Computed values

[r²SCAN] GeS2 in P21/c: density = 3.086 g/cm³, mean distance to the nearest neighbour = 2.230 Å, lattice constant a = 7.647 Å, lattice constant b = 7.947 Å, lattice constant c = 14.92 Å, β of the conventional cell = 103.1 ° [measured: GeS2 (phase not stated): density = 2.94 g/cm³ (287 K)]
[GGA-PBEsol] In₂Al₄N₃Sb₃ in P3m1, #156: calculated band gap = 0.0 eV
[PBEsol+DMFT] Mn4Rh4CuIr3Si4 in P-43m: calculated band gap = 0.0 eV
[GGA-PBEsol] Cu5Al4 in I4/mmm: density of states within about 0.2 eV of the Fermi level = 0.339 states/eV per atom
[GGA-PBEsol] Cu2GaAlTe2Se2 in C2: hole mass (harmonic mean over directions) = 0.169 m_e
[HSE] RuCoPt₂Al₆ in P3m1, #156: calculated band gap = 0.0 eV
[r²SCAN] L12 Fe₃Ga, -0.75% uniaxial strain along [111]: net magnetic moment = 1.8 μB per atom
[r²SCAN+rVV10] C₁₀H₁₀At₂N₂Pd in C2/m, #12: mean distance from the At site to its first shell of neighbours = 2.736 Å
[GGA-PBEsol] Mg₂HfGeO₆ in R3, #146, +2.4% uniaxial strain along [0001]: volume = 11 Å³ per atom
[HSE] ScHfNO2 in I212121, +2% biaxial strain in the (001) plane: lattice constant a = 5.466 Å, lattice constant b = 5.784 Å, lattice constant c = 7.867 Å, density = 7.196 g/cm³, mean distance to the nearest neighbour = 2.093 Å, shortest distance from Hf to its first shell of neighbours = 2.058 Å
[EV93] CaNa₂I₄ in C2/m, #12 (remark: doubtful): mean electron effective mass = 0.92 electron masses
[MACE-MPA-0 (machine-learned potential)] Lu₃Pb₇ in Cmmm, #65: shear modulus (Hill average) = 18.95 GPa, Young's modulus (Hill average) = 50.05 GPa, Poisson's ratio (Hill average) = 0.320, longitudinal speed of sound in a polycrystal = 2.477 km/s, transverse speed of sound in a polycrystal = 1.274 km/s, elastic Debye temperature = 139.7 K
[LAK] Nb₂MoGe₂Si₄ in C2, #5, at 6 GPa: calculated band gap = 0.0 eV
[GGA-PBEsol] Au₅Cu₃ in I4mm, #107: bulk modulus = 171 GPa
[HSE] H₂Ca₂O₃ in P-3m1, #164, +1.6% uniaxial strain along [11-20], other dimensions held (remark: doubtful): hole mass (harmonic mean over directions) = 1.592 m_e
[r²SCAN] EuHg in R-3m, #166: density of states within about 0.4 eV of the Fermi level = 2.742 states/eV per atom, spin polarisation near the Fermi level = 77.08 %, largest spin moment on one atom = 6.612 μB, energy relative to the CsCl type structure = 167.2 meV/atom
[MACE-MPA-0 (machine-learned potential)] Cu₄ZnCdSi₂S₄Se₄ in P1, #1, +1% uniaxial strain along [010]: energy relative to the unstrained cell = 0.417 meV/atom, uniaxial stress, positive in tension = 0.650 GPa
[HSE] B₆As₅Sb in Cm, #8: lattice constant a = 17.82 Å, lattice constant b = 3.428 Å, lattice constant c = 5.945 Å, density = 5.443 g/cm³, mean distance to the nearest neighbour = 2.072 Å, β of the conventional cell = 109.4 °
[LDA+U] half-Heusler HoNiBi: density of states within about 0.2 eV of the Fermi level = 2.386 states/eV per atom, mean Fermi velocity = 1.204 10⁵ m/s, spin polarisation near the Fermi level = -68.42 %, largest spin moment on one atom = 3.354 μB
[PBEsol+SOC] TiW₂Cu in P4mm, #99: density of states within about 0.2 eV of the Fermi level = 0.931 states/eV per atom, mean Fermi velocity = 2.235 10⁵ m/s
[r²SCAN+rVV10] CuO in P4/nmm, #129: volume = 11 Å³ per atom [measured: CuO (C2/c): volume = 10.13 Å³/atom (diffraction)]
[MACE-MPA-0 (machine-learned potential)] Cs2SnCl4I2 in I4/mmm: formation energy = -1.5 eV per atom
[LDA] CsRbNaYCl₆ in F-43m, #216, -0.8% biaxial strain in the (001) plane: mean electron effective mass = 0.83 electron masses
[TASK] ilmenite-type LiNbO3 in R-3: calculated band gap = 5.0 eV [measured: LiNbO3 (R3c): optical gap = 3.8 eV (optical absorption)]
[r²SCAN] Na₂SeO₄ in Cmcm, #63, +0.75% uniaxial strain along [010]: lattice constant a = 5.883 Å, lattice constant b = 9.262 Å, lattice constant c = 7.041 Å, density = 3.271 g/cm³, mean distance to the nearest neighbour = 1.839 Å, shortest distance from O to its first shell of neighbours = 1.644 Å [measured: unstrained Na2SeO4 (Fddd): density = 3.21 g/cm³ (290 K)]
[PBEsol+DMFT] TiNi5As in P4/mmm: largest lasting moment of a d shell in the paramagnet = 0.042 μB, largest instantaneous moment of a d shell = 1.601 μB, mass enhancement of the quasiparticles = 1.303
[PBE0] LaAg₂SbO₂Se₂ in P4mm, #99: calculated smallest direct gap = 1.632 eV
[r²SCAN] Mn₂Fe₃Ge in P6₃/mmc, #194: elastic constant C13 = 62.66 GPa, elastic constant C33 = 241.1 GPa, elastic constant C44 = 72.73 GPa, largest spin moment on one atom = 3.738 μB, Poisson's ratio (Hill average) = 0.237, longitudinal speed of sound in a polycrystal = 5.502 km/s
[HSE06+D3] C₁₈H₁₂P₄ in P-1, #2, at 2 GPa: volume = 11 Å³ per atom
[r²SCAN] Ag2SiS3 in P21/c, +2% biaxial strain in the (001) plane: mean electron effective mass = 0.26 electron masses
[GGA-PBEsol] AlIn₅P₆ in P31m, #157: elastic constant C13 = 38.10 GPa, elastic constant C33 = 137.7 GPa, elastic constant C44 = 27.79 GPa, Poisson's ratio (Hill average) = 0.292, Vickers hardness (empirical estimate) = 5.080 GPa, longitudinal speed of sound in a polycrystal = 5.072 km/s
[MACE-MPA-0 (machine-learned potential)] MgSiB₄ in Cmmm, #65: volume = 9 Å³ per atom